DFT results

LuO3Pr (Cmcm); HSE06 (remark: 4f levels left out); calculated minimum vertical gap between the valence and conduction bands 3.69 eV
CrF6Ti (P-1); r2SCAN+U; calculated minimum vertical gap between the valence and conduction bands 1.52 eV
Br3Fr4I (Im-3m); HSE06; calculated minimum vertical gap between the valence and conduction bands 4.78 eV
AgRb3Te2 (R-3c); HSE06; calculated minimum vertical gap between the valence and conduction bands 2.79 eV
NaHfI5 (P-1); r2SCAN; calculated minimum vertical gap between the valence and conduction bands 2.46 eV
Br6CrFeRb2 (Cc); r2SCAN+U+rVV10; calculated minimum vertical gap between the valence and conduction bands 1.47 eV
Li7NOS (I4mm); HSE06; calculated minimum vertical gap between the valence and conduction bands 3.71 eV
BiB2O3F3 (R3); HSE06; calculated minimum vertical gap between the valence and conduction bands 6.84 eV; density 5.51 g cm⁻³; signed distance to the hull of all other phases (positive above) 61 meV per atom
CsCu3S2 (C2/m); HSE06; calculated minimum vertical gap between the valence and conduction bands 1.75 eV
KO3V (C2/c); HSE06; calculated minimum vertical gap between the valence and conduction bands 4.31 eV; vs experiment: KO3V (Pbcm): band gap = 3.1 eV (powder, 295 K, diffuse reflectance)
CaF6Si (R-3); HSE06; calculated minimum vertical gap between the valence and conduction bands 10.20 eV
CsCl-type FNa; r2SCAN+D3; calculated minimum vertical gap between the valence and conduction bands 7.57 eV; vs experiment: FNa (NaCl structure, Fm-3m): band gap = 11.6 eV
BaAg2PbS4 (I222); HSE06; calculated minimum vertical gap between the valence and conduction bands 0.77 eV
Li2HfI6 (P312); HSE06; calculated minimum vertical gap between the valence and conduction bands 2.91 eV
PNCl2 (Ama2); HSE06; calculated minimum vertical gap between the valence and conduction bands 5.26 eV
Tl2BiInO4 (C2/c); HSE06; calculated minimum vertical gap between the valence and conduction bands 1.91 eV